First-principles data

Crystal & Space group & Functional & Volume per atom [Å³ per atom] & measured \\
\hline
HoTe & No. 194 & r²SCAN & 28.9 & HoTe (Fm-3m): volume 28.23 Å³/atom (diffraction) \\
Be2GeSiN4 & I-4 & r²SCAN & 8.8 & - \\
ZnInGaSnO$_{6}$ & No. 146 & HSE06 & 11.1 & - \\
CaAlAsO$_{4}$ & No. 37 & r²SCAN & 14.1 & - \\
Ta2Ir2GaAs & I-42d & HSE06 & 17.8 & - \\
Be$_{3}$AlPSe$_{3}$ & No. 26 & HSE06 & 17.9 & - \\
gamma-glycine (C2H5O2N) & P31 & r2SCAN+rVV10 & 7.5 & volume 7.80 Å³/atom (173 K, diffraction) \\
Mg$_{2}$Pt$_{3}$O$_{8}$ & No. 160 & r²SCAN & 12.2 & - \\
Rh₂PaY₂ & C2/c & PBEsol & 22.9 & - \\
ordered InGeSiAs$_{0.25}$P$_{0.75}$ & No. 4 & r2SCAN+rVV10 & 23.4 & - \\
Cu$_{2}$(BF$_{4}$)F$_{3}$ & No. 2 & r2SCAN+U+rVV10 & 12.2 & - \\
TiSn$_{2}$O$_{4}$ & No. 135 & r²SCAN & 15.4 & - \\
Zr$_{2}$CN & No. 227 & r²SCAN & 12.6 & - \\
In$_{2}$SiSe & No. 122 & HSE06 & 28.9 & - \\
CaNiF$_{5}$ & No. 15 & r2SCAN+U & 13.6 & - \\
AgScS$_{2}$ & No. 156 & r2SCAN+rVV10 & 20.6 & - \\